{"formula": "Ni4TeS3", "sg": "Pm", "case": "on the lattice of Be4TeS3", "xc": "rVV10", "lowest optical phonon at the zone centre (negative if imaginary) [cm⁻¹]": 70.89}
{"formula": "MgHgBeS3", "sg": "Imm2", "case": "-4.5% biaxial strain in the (001) plane, other dimensions held", "xc": "HSEsol+SOC", "calculated band gap [eV]": 2.77}
{"formula": "Lu2MnCo2", "sg": "Immm", "xc": "r²SCAN", "remark": "doubtful", "volume [Å³/atom]": 17.4}
{"formula": "CsRbAl2S4", "sg": "C2", "xc": "r²SCAN", "remark": "without LO-TO splitting", "top optical phonon [cm-1]": 528}
{"formula": "Co4FeRu3", "sg": "Im-3m", "xc": "r²SCAN", "net moment [μB/atom]": 2.12}
{"formula": "Rh2NiAl", "sg": "P4/mmm", "xc": "GGA-PBEsol", "lowest optical phonon at the zone centre (negative if imaginary) [cm⁻¹]": 110.6}
{"formula": "Y2PdGa", "sg": "P4/mmm", "xc": "MS2", "energy of formation [eV/atom]": -0.75}
{"formula": "CrO2", "sg": "R3m", "xc": "rVV10", "volume [Å³/atom]": 9.8, "measured": "CrO2 (P42/mnm): volume = 9.50 Å³/atom (diffraction)"}